Calculated properties

## 33R-silicon carbide
PET-MAD-S 1.6 (machine-learned potential) results
mean atomic volume: 10 Å³ per atom
expt.: SiC (P3m1): volume 10.34 Å³/atom (diffraction)

## Ba₂Mn₆O₁₃ (#12)
PBE+U results
mean atomic volume: 13 Å³ per atom

## In₄PbSi (#160)
MACE-MPA-0 (machine-learned potential) results
mean atomic volume: 28 Å³ per atom

## BaSrHf₂O₆ (#123), uniaxial strain ε = +1% along [001]
DFT-PBEsol results
mean atomic volume: 14 Å³ per atom

## Ti₂Pt₂SSe₇ (#156)
GFN1-xTB (tight binding) results
remark: doubtful: it relaxed to a cell whose proportions differ from the given one's by over 8%
mean atomic volume: 19 Å³ per atom

## cubic scandium nitride
PET-MAD-S 1.6 (machine-learned potential) results
mean atomic volume: 11 Å³ per atom
expt.: volume 11.39 Å³/atom (diffraction)

## Pd₃Sn₂Bi₂ (#8), pressure: 9 GPa
SevenNet-0 (machine-learned potential) results
mean atomic volume: 21 Å³ per atom

## ScTaN₂F₂ (#115)
SevenNet-0 (machine-learned potential) results
mean atomic volume: 11 Å³ per atom

## FeCoNi₂ (#8)
MEAM (force field) results
mean atomic volume: 11 Å³ per atom

## Sc₂AlN₃ (#164)
LAK results
mean atomic volume: 11 Å³ per atom

## TaPdSi4 (F222), at 20 GPa
CHGNet 0.3.0 (machine-learned potential) results
remark: doubtful: it relaxed to a cell whose proportions differ from the given one's by over 8%
mean atomic volume: 13 Å³ per atom

## alpha-lithium iodate
DFT-PBE results
mean atomic volume: 14 Å³ per atom
expt.: volume 13.44 Å³/atom (diffraction)